{"formula": "SnHfSi2O8", "sg": "P3m1", "case": "cell parameters taken from SnGeSi2O8", "xc": "PBEsol", "mean electron effective mass [m_e]": 0.76}
{"formula": "RbCuFeO2", "sg": "C2/m", "xc": "PBE+U", "largest spin moment on one atom [μB]": 3.670}
{"formula": "lead zinc telluride (PbZnTe2)", "sg": "P-6m2", "case": "external pressure of 1 GPa", "xc": "PBE+D3(BJ)", "change in volume [%]": -4.983}
{"formula": "TaSiC2", "sg": "R3m", "case": "-2.4% axial strain in the [1-100] direction", "xc": "r2SCAN", "mean transverse strain [%]": 0.550}
{"formula": "manganese phosphide (Mn2P)", "sg": "P-62m", "xc": "SevenNet-l3i5 (machine-learned potential)", "volume [Å³/atom]": 12, "measured": "volume = 12.26 Å³/atom (diffraction)"}
{"formula": "ordered Hf0.5Zr0.5C", "sg": "P4/mmm", "xc": "LDA", "remark": "without LO-TO splitting", "highest zone-center phonon frequency [cm-1]": 572}
{"formula": "WMoP2Br2", "sg": "P-6m2", "xc": "rev-vdW-DF2", "density of states within about 0.2 eV of the Fermi level [states/eV per atom]": 0.989}
{"formula": "C3Si5", "sg": "Amm2", "xc": "PBEsol", "density [g/cm³]": 2.949, "mean distance to the nearest neighbour [Å]": 1.839, "lattice constant a [Å]": 3.221, "lattice constant b [Å]": 5.814, "lattice constant c [Å]": 10.61, "mean distance from the C site to its 4 nearest neighbours [Å]": 1.815}
{"formula": "In6SSe2Te6", "case": "sheet, cell parameters taken from Sb6SSe2Te6", "xc": "PBE", "density of states within about 0.2 eV of the Fermi level [states/eV per atom]": 0.343}
{"formula": "Ge2Bi2Te5", "sg": "Cm", "case": "(001)-plane biaxial strain: -1.6%", "xc": "PBEsol", "lattice constant a [Å]": 13.33, "lattice constant b [Å]": 6.000, "lattice constant c [Å]": 9.482, "density [g/cm³]": 7.246, "mean distance to the nearest neighbour [Å]": 2.861, "shortest distance from Ge to its first shell of neighbours [Å]": 2.739, "measured": "unstrained Ge2Bi2Te5 (trigonal, P-3m1): density = 7.17 g/cm³ (293 K, calculated from lattice parameters)"}
{"formula": "Cd5ZnS3Se3", "sg": "P3m1", "xc": "HSE06@PBE", "calculated smallest direct gap [eV]": 1.488}
{"formula": "trigonal Se", "sg": "P3121", "xc": "WC", "hole mass (harmonic mean over directions) [m_e]": 0.453, "measured": "hole mass = 1.4 m_e (trigonal, density-of-states)"}
{"formula": "strontium molybdenum iron oxide (Sr4MoFe3O12)", "sg": "P4/mmm", "case": "+1.5% axial strain in the [100] direction", "xc": "PET-OMat-S (machine-learned potential)", "volume [Å³/atom]": 13}
{"formula": "ordered Ge0.25Si0.75O2", "sg": "P3", "xc": "PBE", "remark": "doubtful: it includes the strain energy of another functional's geometry", "formation energy [eV/atom]": -2.5}
{"formula": "W2SSe2Te", "sg": "P3m1", "xc": "HSE06@PBE", "calculated smallest direct gap [eV]": 1.245}
{"formula": "K2CoF4", "sg": "Fmmm", "xc": "PBE", "density [g/cm³]": 3.158, "mean distance to the nearest neighbour [Å]": 2.212, "lattice constant a [Å]": 5.854, "lattice constant b [Å]": 5.855, "lattice constant c [Å]": 13.08, "mean distance from the Co site to its 6 nearest neighbours [Å]": 2.052, "measured": "K2CoF4 (I4/mmm): density = 3.22 g/cm³"}
{"formula": "TlGaSeTe", "sg": "R3m", "xc": "PBE+D3(BJ)", "volume [Å³/atom]": 30}
{"formula": "GeIn3SbS7", "sg": "P3m1", "case": "cell parameters taken from GeBi3SbS7", "xc": "LDA", "calculated band gap [eV]": 0.3}
{"formula": "ordered Cd0.5Zn0.5S", "sg": "P3m1", "case": "ordering with P3m1 symmetry, 38% of pairs unlike", "xc": "PBEsol", "remark": "doubtful: it includes the strain energy of another functional's geometry", "formation energy [eV/atom]": -0.7}
{"formula": "ordered Hf0.5Zr0.5Se2", "sg": "R-3m", "xc": "PBE", "density [g/cm³]": 7.269, "mean distance to the nearest neighbour [Å]": 2.685, "lattice constant a [Å]": 5.011, "lattice constant c [Å]": 18.46, "mean distance from the Se site to its 4 nearest neighbours [Å]": 2.861}
{"formula": "ordered Mg0.5Zn0.5O", "sg": "P3m1", "xc": "PBE", "remark": "without LO-TO splitting", "highest zone-center phonon frequency [cm-1]": 584}
{"formula": "strontium zirconium titanium oxide (Sr2ZrTiO6)", "sg": "Amm2", "case": "Amm2 starting geometry", "xc": "LDA", "remark": "doubtful: it includes the strain energy of another functional's geometry", "formation energy [eV/atom]": -3.6}
{"formula": "ZrSSe", "sg": "P3m1", "xc": "rev-vdW-DF2", "elastic constant C33 [GPa]": 42.24, "elastic constant C44 [GPa]": 12.08}
{"formula": "γ-KNO3", "case": "+3% axial strain in the [1-100] direction", "xc": "LDA", "calculated band gap [eV]": 2.9}
{"formula": "intermetallic FePtNi6", "sg": "P4/mmm", "xc": "PET-OMat-S (machine-learned potential)", "lowest optical phonon at the zone centre (negative if imaginary) [cm⁻¹]": 116.0}
{"formula": "β-LiAsSe2", "xc": "PBEsol", "formation energy [eV/atom]": -0.6}
{"formula": "potassium zinc arsenide (K4ZnAs2)", "sg": "C2221", "xc": "WC", "volume [Å³/atom]": 33, "measured": "K4ZnAs2 (R-3m): volume = 36.67 Å³/atom (293 K, diffraction)"}
{"formula": "intermetallic MoPt2", "sg": "Immm", "case": "strained +4.5% in shear between [001] and [010]", "xc": "PBEsol", "density of states within about 0.2 eV of the Fermi level [states/eV per atom]": 0.601, "mean Fermi velocity [10⁵ m/s]": 5.385, "energy relative to the unstrained cell [meV/atom]": 19.32, "shear stress [GPa]": 9.165}
{"formula": "ordered Cd0.8Hg0.2Se", "sg": "P3m1", "xc": "CHGNet 0.3.0 (machine-learned potential)", "volume [Å³/atom]": 30}
{"formula": "C54 TiSi2", "sg": "Fddd", "case": "+2.4% biaxial strain in the (001) plane", "xc": "PBEsol", "longest distance from Ti to its first shell of neighbours [Å]": 2.812, "strain normal to the (001) plane [%]": -0.560}
{"formula": "strontium niobium ruthenium oxide (Sr2NbRuO6)", "sg": "I4/m", "xc": "LDA", "remark": "doubtful", "volume [Å³/atom]": 12}
{"formula": "intermetallic Hf2Pd", "sg": "I4/mmm", "xc": "PBEsol", "remark": "doubtful: the cell isn't fully relaxed", "volume [Å³/atom]": 19, "measured": "volume = 19.48 Å³/atom (diffraction)"}